First-principles data

* ZnMg3Ge4O12 [C2]: rigid-ion Morse (force field) volume 11.4 Å³/atom
* RbCsO2 [Imm2]: DFT (PBEsol) volume 23.5 Å³/atom
* MgSb2O6 [P4_2/mnm]: r2SCAN+D3(BJ) volume 11.1 Å³/atom; vs expt.: volume 10.97 Å³/atom (diffraction)
* La2O2Te [I4/mmm]: DFT (PBE) volume 22.7 Å³/atom; vs expt.: volume 22.26 Å³/atom (diffraction)